DFT results

At the DFT (r2SCAN) level, Rb2K3NaF6 (C2) shows an atomic volume of 19.7 Å^3/atom.
At the hybrid DFT (HSE06) level, defect chalcopyrite manganese gallium selenide (-1.2% equibiaxial strain in (001)) (remark: without LO-TO splitting) shows a maximum zone-center phonon frequency (no LO-TO splitting) of 253 cm-1. In the lab, unstrained MnGa2Se4 (I-4) shows a highest zone-centre phonon of 255.3 cm⁻¹ (single crystal, 295 K, polarised Raman).
At the SevenNet-l3i5 (machine-learned potential) level, Cu2ZnGeSe2S2 (C2) shows an enthalpy of formation of -0.41 eV/atom.
At the DFT (PBEsol) level, hafnium tin oxide (HfSnO4) (C2/m) shows a computed energy gap of 2.41 eV.
At the WC level, Mn2IrSn (F-43m) (remark: not the ground state) shows a computed energy gap of 0.00 eV.
At the DFT (r2SCAN) level, La2InS4Cl (C2/m) shows a mean high-frequency relative permittivity of 6.825 and an isotropically averaged refractive index n(λ → ∞) of 2.612.
According to PET-OMat-S (machine-learned potential), B7NAs6 (R3) has an enthalpy of formation of 0.01 eV/atom.
According to r²SCAN0, KHgBiBr3Cl3 (P1) has a computed energy gap of 4.60 eV.
At the MACE-MPA-0 (machine-learned potential) level, HfNb2Au9 (P-3m1) (remark: without LO-TO splitting) shows a maximum zone-center phonon frequency (no LO-TO splitting) of 126 cm-1.
According to MACE-MPA-0 (machine-learned potential), Na2H2ClF3 (Pm) (+4.5% biaxial strain in the (001) plane) has an E_strained − E_unstrained of 6.522 meV atom⁻¹ and a ⟨σ∥⟩ (tension positive) of 1.380 GPa.
According to BLYP, scandium indium gallium nitride (Sc2InGaN4) (Cmmm) (+2.4% equibiaxial strain in (100)) (remark: doubtful: the gap is so narrow that the bands may be crossed or inverted) has a computed energy gap of 0.02 eV.
At the hybrid DFT (HSE06) level, Mg3Pt2Au intermetallic (P4/mmm) shows an electronic density of states near the Fermi level (within about 0.2 eV) of 0.211 states/eV per atom.
At the SevenNet-l3i5 (machine-learned potential) level, LaY4Ta2O12 (Cm) shows an aggregate shear-wave velocity VS of 3.033 km s⁻¹ and a Debye temperature from elastic wave velocities of 418.0 K.
According to r²SCAN+rVV10, Pt4Pd6LiNi intermetallic (I4/mmm) has an enthalpy of formation of -0.09 eV/atom.
At the r²SCANh level, RbClF2 (R-3m) (in the CsClF2 lattice) shows a computed energy gap of 4.96 eV.
According to evGW0@r²SCAN, CsRbH2I4 (I422) has a computed energy gap of 6.29 eV.